Simulation summary

## CdHgSe2 [P3m1], neutral Se vacancy (next to 1 Cd and 3 Hg), 36-atom cell, chemical potentials of the pure elements
GGA-PBE results
defect formation energy: 1.40 eV

## ZrSnTe4 [P2/m], isolated sheet, 1 monolayer
PBE+D3(BJ) results
enthalpy of formation: -0.33 eV per atom

## tetradymite-type Bi2Te2Se, isolated sheet, thickness of 2 layers
r2SCAN meta-GGA results
electron affinity χ: 4.55 eV

## titanium dioxide (001) surface [Pnma], 13.5 Å thick layer
GGA-PBEsol results
electron affinity χ: 4.01 eV
experimental value: TiO2 (rutile, P42/mnm): electron affinity = 3.9 eV (approximate)

## Ga2S2Te [I41md], Sn dopant on a Ga site, 1/12 substitution
GGA-PBEsol results
substitutional energy: 1.48 eV

## yttrium hafnate pyrochlore
SevenNet-l3i5 (machine-learned potential) results
enthalpy of formation: -3.56 eV per atom

## FeNiN [P4/mmm], neutral Fe-on-Ni antisite, 24-atom cell
r2SCAN meta-GGA results
near-Fermi-level density of states (DOS, window half-width ≈ 0.4 eV): 0.663 states/eV per atom
spin polarization near the Fermi level: -30.21 %
total spin moment m_s of the cell: 26.06 Bohr magnetons
largest local magnetic moment (spin contribution): 2.790 Bohr magnetons

## BaPbAlTaO6 [I-4m2], Cl dopant on an O site, 1/18 substitution
r2SCAN+rVV10 results
calculated width of the largest electronic gap close to E_F: 3.443 eV
calculated energy of the lowest unoccupied state relative to the highest occupied state: 0.000 eV

## α-cristobalite SiO2 [P41212], (001) surface, 10.7 Å film
GGA-PBE results
E_vac − E_VBM: 8.14 eV
experimental value: SiO2 (amorphous): ionisation energy = 9.4 eV

## Sn3GeS4Se4 [P-3m1]
r2SCAN+D3(BJ) results
lattice parameter along the a axis: 3.686 angstrom
lattice constant c: 24.17 angstrom

## Hf2TiC3 [P-3m1], neutral interstitial O atom, 24-atom cell, chemical potentials of the pure elements
r2SCAN+rVV10 results
remark: doubtful: it includes the strain energy of another functional's geometry
defect formation energy: 0.87 eV

## MgZnSe2 [P63mc], Cu dopant on a Zn site, 12.5% Cu doping
GGA-PBE results
remark: doubtful: the moment doesn't fit the electron count, so bands are partly filled on this k-mesh
total spin moment m_s of the cell: 0.560 Bohr magnetons
largest local magnetic moment (spin contribution): 0.187 Bohr magnetons

## CuGaSSe (010) surface [Cc], 7.7 Å thick layer
GGA-PBE results
E_vac − E_VBM: 5.23 eV

## Mg4ZnO5 (100) surface [C2/m], 12.9 Å thick layer
MACE-MPA-0 (machine-learned potential) results
surface formation energy: 2.56 J/m^2

## bcc Fe [Im-3m], (001) surface, 9.9 Å film
r2SCAN+rVV10 results
work function φ: 3.81 eV
experimental value: work function = 4.4 eV ((001) face, approximate value)

## HfPt2S6 [C2/m], isolated sheet, thickness of 2 layers
GGA-PBE results
electron band mass: 0.91 m₀

## W4Se5Te3 [P3m1]
HSE06 hybrid DFT results
calculated width of the largest electronic gap close to E_F: 0.932 eV
calculated energy of the lowest unoccupied state relative to the highest occupied state: 0.932 eV

## monoclinic zirconia (001) surface [P21/c], 10.4 Å thick layer
RPBE results
remark: doubtful: it includes the strain energy of another functional's geometry
surface formation energy: 1.02 J/m^2
experimental value: ZrO2 (monoclinic, P21/c): mean surface energy = 1.9 J/m² (surface enthalpy, derived from calorimetric data)

## Ga3AlP4 [Amm2]
GGA-PBEsol results
mean atomic volume: 20.2 A^3/atom

## PdSeS [Pca21]
PET-MAD-S 1.6 (machine-learned potential) results
remark: doubtful: it relaxed to a cell whose proportions differ from the given one's by over 8%
mean atomic volume: 21.1 A^3/atom

## NiSi2 [Fm-3m], Pt substituting for Ni, 1 in 8
GGA-PBE results
remark: doubtful: it includes the strain energy of another functional's geometry
substitutional energy: 0.15 eV

## AlGa2N3 [Fmm2]
GGA-PBEsol results
calculated direct band gap: 1.793 eV
experimental value: AlGa2N3 (alloy, P63mc): band gap = 4.09 eV (film, photoluminescence peak)

## β-NaFeO2-type zinc germanium nitride (100) surface, 13.8 Å thick layer
GGA-PBE results
surface formation energy: 1.56 J/m^2

## Mg2Sb3 [P-3m1], (11-20) surface, 9.6 Å film
PBE+D3(BJ) results
remark: doubtful
near-Fermi-level density of states (DOS, window half-width ≈ 0.2 eV): 0.123 states/eV per atom

## MoRu3 [P63/mmc], vanadium dopant on a Mo site, 25% V doping
GGA-PBEsol results
near-Fermi-level density of states (DOS, window half-width ≈ 0.4 eV): 1.012 states/eV per atom

## PdZn [R-3m], (11-20) surface, 7.1 Å film
GGA-PBE results
remark: doubtful: it includes the strain energy of another functional's geometry
surface formation energy: 1.15 J/m^2

## Sr2ZrTiO6 (100) surface [I4/m], 8.3 Å thick layer
LDA+U results
electron affinity χ: 2.75 eV

## Al4P3As (11-20) surface [R3m], 7.9 Å thick layer
HSE06+D3(BJ) results
calculated direct band gap: 2.285 eV

## AlV3 [Fm-3m]
WC results
near-Fermi-level density of states (DOS, window half-width ≈ 0.4 eV): 1.153 states/eV per atom

## wurtzite silicon carbide (11-20) surface, H-terminated 4.6 Å slab
HSE06@PBE results
calculated direct band gap: 4.746 eV
experimental value: bulk SiC (3C, F-43m): smallest direct gap = 6.0 eV (298 K)

## rock-salt ScN [Fm-3m], (110) surface, 11.2 Å film
SevenNet-l3i5 (machine-learned potential) results
surface formation energy: 2.56 J/m^2

## Ge7Si3 [R3m], Mn substituting for Si (site 2 of 3), 16.7% Mn
GGA-PBE results
lattice parameter along the a axis: 3.975 angstrom
lattice constant c: 47.93 angstrom
avg. dopant–NN distance (4 neighbors): 2.348 angstrom
relative change in mean atomic volume: -3.580 %